We ran HSE06 on A15 IrTi3 (-1% axial strain in the [001] direction) and found that its mean atomic volume is 15.5 Å3/atom. As measured, unstrained IrTi3 (Pm-3n) has a volume of 15.71 Å³/atom (diffraction).
We ran MACE-MPA-0 (machine-learned potential) on Ru5Pt2Si2Ge2 (P3m1) and found that its mean atomic volume is 14.9 Å3/atom.
When PdCo3Mn4 (P4/mmm) is calculated with PBEsol, the mean atomic volume is 11.9 Å3/atom.
When CTe2 (Cmce) is calculated with rVV10, the mean atomic volume is 32.9 Å3/atom.